| Crystal | Symmetry | System | Functional | Remark | Theoretical band gap [eV] | experiment |
|---|---|---|---|---|---|---|
| MgS | R3m | - | DFT-LDA | - | 3.36 | - |
| rhombohedral Ba2BiSbO6 | - | at a pressure of 2 GPa | HISS | - | 3.43 | - |
| LaPtI | P-3m1 | (0001)-plane biaxial strain: +0.75% | MGGAC | - | 1.11 | - |
| Hf3ZrTi2N6 | P-6m2 | - | SCAN | - | 0.00 | - |
| SrNi2F6 | P-31m | - | r2SCAN0 | - | 7.84 | - |
| Mg2GeO4 | Fd-3m | - | rSCAN | - | 4.00 | Mg2GeO4 (spinel, Fd-3m): optical gap = 5.1 eV (film, spectroscopic ellipsometry) |
| InGa2Al2N5 | R3m | - | r2SCAN+D4+SOC | - | 1.38 | - |
| stannite-type Cu2ZnSnSe4 | - | uniaxially strained by -2.4% along [110], zero transverse strain | PBEsol+U | doubtful: so small a gap may close between the k-points | 0.06 | unstrained Cu2ZnSnSe4 (kesterite, I-4): band gap = 1.0 eV (approximate value) |
| InAlB2N4 | Pm | in the GaAlB2N4 lattice | HSE06 hybrid DFT | - | 4.08 | - |
| GeCu2O4 | C2/c | uniaxially strained by +2.4% along [100], zero transverse strain | HSE06 hybrid DFT | - | 3.16 | - |
| In5NP3As | Imm2 | uniaxially strained by -3% along [100], zero transverse strain | HISS+SOC | - | 0.82 | - |
| Ru2NiAl3 | P-3m1 | (0001)-plane biaxial strain: +4.5% | HSE06 hybrid DFT | - | 0.00 | - |
| PbSi6C7 | R3m | - | HISS+SOC | - | 1.15 | - |
| delafossite CuAlO2 | R-3m | - | HSE06 hybrid DFT | - | 3.49 | - |
| Sc2CF2 | R-3m | (0001)-plane biaxial strain: +1.5% | HSE06+D3 | - | 2.01 | - |
| Mg4SSe2Te | P-4m2 | +0.8% uniaxial strain along [110] | EV93 | - | 2.74 | - |
| ScPt5P | P4/mmm | - | r2SCAN meta-GGA | - | 0.00 | - |
| Al5C3N | P63mc | (10-10)-plane biaxial strain: -1.5% | HSE12s | - | 1.40 | unstrained Al5C3N (alloy, P63/mmc): band gap = 2.2 eV |
| wurtzite GaSb | - | - | HSE06 hybrid DFT | - | 0.77 | GaSb (P63mc): band gap = 0.84 eV (nanostructure, monochromated valence EELS onset) |
| Mg4GeS5 | I4 | - | HISS | - | 2.61 | - |
| Ga7As6Sb | I-4m2 | - | HSE06 hybrid DFT | - | 1.03 | - |
| Zn4CuGaAs | P4/mmm | - | DFT (PBEsol) | - | 0.00 | - |
| SO2 | P42/mbc | - | rVV10 | - | 3.83 | - |
| Cs4Ag2CuAuTe4 | Imm2 | - | HSE06 hybrid DFT | - | 0.90 | - |